Calculated properties

## ScPb2TaO6 in #127, -2% uniaxial strain along [100]
HSE06 results
lattice constant c: 8.274 Å
density: 9.227 g/cm³
mean distance to the nearest neighbour: 2.093 Å
shortest distance from O to its first shell of neighbours: 1.981 Å
longest distance from O to its first shell of neighbours: 2.156 Å
mean transverse strain: 0.586 %

## C7H6N4S in #2, at 0.5 GPa
r²SCAN+D3(BJ) results
remark: doubtful: two programs disagree under rVV10
lattice constant c: 11.68 Å

## UIrGa5 in #123, +0.5% uniaxial strain along [100]
r2SCAN results
lattice constant c: 6.664 Å
density: 10.39 g/cm³
mean distance to the nearest neighbour: 2.655 Å
shortest distance from U to its first shell of neighbours: 2.930 Å
longest distance from U to its first shell of neighbours: 3.332 Å
mean transverse strain: -0.096 %
measured: unstrained UIrGa5 (HoCoGa5 type, P4/mmm): a = 4.317, c = 6.745 Å (diffraction)

## AlB2-type TaB2, -1.5% biaxial strain in the (10-10) plane
r2SCAN results
lattice constant c: 3.258 Å
density: 12.53 g/cm³
mean distance to the nearest neighbour: 1.981 Å
shortest distance from Ta to its first shell of neighbours: 2.407 Å
longest distance from Ta to its first shell of neighbours: 2.429 Å
strain normal to the (10-10) plane: 0.935 %
measured: unstrained TaB2 (AlB2 type, P6/mmm): density = 12.6 g/cm³ (X-ray); unstrained TaB2 (P6/mmm): a = 3.098, c = 3.227 Å

## LiF2H in #166, +4.5% biaxial strain in the (11-20) plane
PBEsol results
lattice constant c: 13.75 Å
density: 2.117 g/cm³
mean distance to the nearest neighbour: 1.380 Å
shortest distance from F to its first shell of neighbours: 1.158 Å
longest distance from F to its first shell of neighbours: 1.158 Å
strain normal to the (11-20) plane: -2.526 %
measured: unstrained LiF2H (CsCl2I type, R-3m): a = 3.003, c = 13.186 Å; unstrained LiF2H (R-3m): density = 2.22 g/cm³

## IrBO3 in #167
PBEsol results
remark: doubtful
lattice constant c: 14.40 Å

## TaNb6Co6 in #166, +1.5% biaxial strain in the (10-10) plane
r2SCAN results
lattice constant c: 26.22 Å
density: 9.714 g/cm³
mean distance to the nearest neighbour: 2.544 Å
shortest distance from Ta to its first shell of neighbours: 2.521 Å
longest distance from Ta to its first shell of neighbours: 2.530 Å
strain normal to the (10-10) plane: -1.057 %

## Ti2TaVN2 in P4mm, -1.5% biaxial strain in the (100) plane
r2SCAN results
lattice constant c: 7.361 Å
density: 8.382 g/cm³
mean distance to the nearest neighbour: 1.994 Å
shortest distance from Ta to its first shell of neighbours: 2.074 Å
longest distance from Ta to its first shell of neighbours: 2.074 Å
strain normal to the (100) plane: 1.383 %

## hcp Al, -0.8% uniaxial strain along [0001]
r2SCAN results
lattice constant c: 4.594 Å
density: 2.826 g/cm³
measured: unstrained Al (Fm-3m): density = 2.7 g/cm³ (cast)

## Mg4RhPd2Ag in #166, +3% biaxial strain in the (11-20) plane
r2SCAN results
lattice constant c: 22.61 Å
density: 6.581 g/cm³
mean distance to the nearest neighbour: 2.699 Å
shortest distance from Ag to its first shell of neighbours: 2.771 Å
longest distance from Ag to its first shell of neighbours: 3.271 Å
strain normal to the (11-20) plane: -2.576 %

## BaIrF6 in R-3m, +1.5% uniaxial strain along [11-20]
r2SCAN results
lattice constant c: 7.243 Å
density: 6.234 g/cm³
mean distance to the nearest neighbour: 2.054 Å
shortest distance from Ir to its first shell of neighbours: 1.952 Å
longest distance from Ir to its first shell of neighbours: 1.958 Å
mean transverse strain: -0.438 %

## Hf2Mn3Fe in R-3m, +0.75% biaxial strain in the (10-10) plane
PBEsol results
lattice constant c: 12.22 Å
density: 11.64 g/cm³
mean distance to the nearest neighbour: 2.553 Å
shortest distance from Hf to its first shell of neighbours: 2.815 Å
longest distance from Hf to its first shell of neighbours: 3.021 Å
strain normal to the (10-10) plane: -0.797 %